First-principles data

| Compound | Space group | Case | Theory | Result | experimental value |
|---|---|---|---|---|---|
| HfPtS4 | P2/m | +1.6% biaxial strain in the (001) plane | MACE-MPA-0+D3(BJ) (machine-learned potential) | strain energy per atom 3.614 meV per atom; average in-plane stress (tensile positive) 1.783 GPa | - |
| tantalum diselenide | P63/mmc, #194 | +1.5% biaxial strain in the (0001) plane | r²SCAN+rVV10 | volume 23 A^3/atom | unstrained TaSe2 (P63/mmc): volume = 21.58 Å³/atom (diffraction) |